First-principles data

Compound	Space group	System	Theory	Result	expt.
Ti3Sn2O10	Cmm2	-	r2SCAN+rVV10, averaged at 300 K	mean hole mass 1.93 mₑ	-
ZrO2	P42/nmc	gap: own, wavelength: 589, thickness: 500	r2SCAN+rVV10 with independent particles and r2SCAN+rVV10's gap, at 589 nm	refractive index at 589 nm, if that lies below the direct gap 2.33; birefringence at 589 nm, if that lies below the direct gap 0.123	-
gallium sesquioxide (Ga2O3)	C2/m	temperature: 300	Boltzmann equation in PET-MAD, on a structure that the potential relaxed and DFT didn't	share of the lattice thermal conductivity that is tunnelling between modes at 300 K by the Boltzmann equation in a learned potential 1.92 %; share of the heat-carrying phonons' scattering that is by four-phonon collisions at 300 K by the Boltzmann equation in a learned potential 5.4 %; free path beyond which half of the heat is carried at 300 K by the Boltzmann equation in a learned potential 51.6 nm; lattice thermal conductivity along a at 300 K by the Boltzmann equation in a learned potential 10.98 W/(m K); lattice thermal conductivity along b at 300 K by the Boltzmann equation in a learned potential 20.54 W/(m K); lattice thermal conductivity along c at 300 K by the Boltzmann equation in a learned potential 16.05 W/(m K)	Ga2O3 (β, C2/m): thermal conductivity = 21 W/(m K)
In2S5	C2/m	-	HSE06, on the structure from r2SCAN+rVV10, of the electrons alone, at long wavelengths	birefringence in HSE06 1.112; refractive index in HSE06 2.777	-
brownmillerite Sr2Fe2O5	Ima2	-	r2SCAN+U	theoretical band gap 2.28 eV	Sr2Fe2O5 (Ima2): band gap = 2.0 eV (film, optical transmission edge)
ErCd4	Imma	(011) surface	r2SCAN	work function 3.99 eV	-
CdSiAsP	I212121	-	r2SCAN+rVV10	density 4.58 g/cm³; energy above competing phases 6 meV/atom; cohesive energy 3.42 eV/atom	-
YAgTe2	P-421m	-	Boltzmann equation in r2SCAN+rVV10	share of the lattice thermal conductivity that is tunnelling between modes at 300 K by the Boltzmann equation in r2SCAN 14.56 %; ratio of the best direction's lattice thermal conductivity to the worst's at 300 K by the Boltzmann equation in r2SCAN 1.01; lattice thermal conductivity in its worst direction at 300 K by the Boltzmann equation in r2SCAN 1.13 W/(m K); mean width of the phonons, as a share of their frequency, at 300 K by the Boltzmann equation in r2SCAN 4.66 %; mean lattice thermal conductivity at 300 K by the Boltzmann equation in r2SCAN 1.13 W/(m K)	-